SnSi2Ge3 (P1), Al substituting for Sn (site 2 of 2), 1 in 4; PBEsol; ΔE$_{sub}$: -0.02 eV
NaO$_{3}$I (P2$_{1}$3); MACE-MPA-0 (machine-learned potential); volume: 16.6 Å^3/atom; vs lab value: NaO3I (Pna21): volume = 14.94 Å³/atom (diffraction)